Computed values

* ZrGe2SiO8 (C2), C2 order with 50% unlike pairs: HSE calculated electronic band gap 5.9 eV
* 3R-molybdenum disulfide (R3m), at 6 GPa: HSE06@PBE calculated electronic band gap 0.9 eV
* ordered Ga₀.₅Al₀.₅N (R3m), at 0.5 GPa: DFT-LDA calculated electronic band gap 2.6 eV
* fcc nickel, -0.75% biaxial strain in the (001) plane: r²SCAN calculated electronic band gap 0.0 eV [lab value: unstrained Ni (Fm-3m): band gap = 0 eV (a metal, no gap)]
* Cr₂OSeBr₂ (Pmm2): optB88-vdW calculated electronic band gap 0.0 eV
* H2YGaO4 (Pm): GGA-PBEsol calculated electronic band gap 3.0 eV
* HfSi (hafnium monosilicide) (P6₃/mmc): GGA-PBEsol calculated electronic band gap 0.0 eV
* Rb₂PtH₆ (Fm3̄m): vdW-DF calculated electronic band gap 4.1 eV
* 8H-SiC (P63mc), +1.6% biaxial strain in the (0001) plane: HSE06@PBE calculated electronic band gap 2.6 eV [lab value: unstrained SiC (8H, P63mc): band gap = 2.86 eV (indirect, exciton gap)]
* CaLaCo₂O₆ (Fm3̄m): PBE+U calculated electronic band gap 0.0 eV
* BaSn₂PAs (P4mm): LAK calculated electronic band gap 0.0 eV
* ReMoO6 (P4/mbm): GGA-PBEsol calculated electronic band gap 0.0 eV
* CuCr₂S₂Te₂ (Cm), -2.25% biaxial strain in the (100) plane: HSE calculated electronic band gap 0.0 eV
* tetragonal zirconia, +3% biaxial strain in the (110) plane, other dimensions held: B3LYP calculated electronic band gap 5.8 eV [lab value: unstrained ZrO2 (tetragonal, P42/nmc): band gap = 5.8 eV]
* BiSbS₃, nanosheet: HSE06@PBE calculated electronic band gap 1.4 eV
* ZrCoSi4 (Amm2): GGA-PBE calculated electronic band gap 0.0 eV
* chalcopyrite MgSiP2 (I-42d), +3% biaxial strain in the (001) plane, other dimensions held: HSE06@PBE calculated electronic band gap 2.0 eV [lab value: unstrained MgSiP2 (chalcopyrite, I-42d): band gap = 2.34 eV (UV-vis-NIR transmittance)]
* ZrHf2TiS8 (C222), +1% uniaxial strain along [001]: GGA-PBEsol (remark: doubtful: the gap is so narrow that the bands may be crossed or inverted) calculated electronic band gap 0.1 eV
* Fe₄N (tetrairon nitride) (Pm3̄m), +1% uniaxial strain along [001], other dimensions held: GGA-PBEsol calculated electronic band gap 0.0 eV
* demicheleite-(Br) (bismuth sulfobromide) (Pnma): GLLB-SC calculated electronic band gap 3.3 eV [lab value: optical gap = 1.96 eV (optical absorption)]
* AlBN2 (Amm2): rVV10 calculated electronic band gap 2.6 eV
* MgZnO2 (P-4m2), -1% biaxial strain in the (001) plane: GGA-PBEsol calculated electronic band gap 2.0 eV [lab value: MgZnO2 (alloy, P63mc): band gap = 4.5 eV (film)]
* 2H-aluminum nitride, -1.6% uniaxial strain along [0001]: DFT-LDA calculated electronic band gap 4.3 eV [lab value: unstrained AlN (wurtzite, P63mc): band gap = 6.0 eV (300 K)]
* ordered Sn₀.₂₅Si₀.₂₅Ge₀.₅ (P4̄m2): HSE (remark: doubtful: the step to a band edge, which was taken from another method's bands, may not hold here) calculated electronic band gap 0.6 eV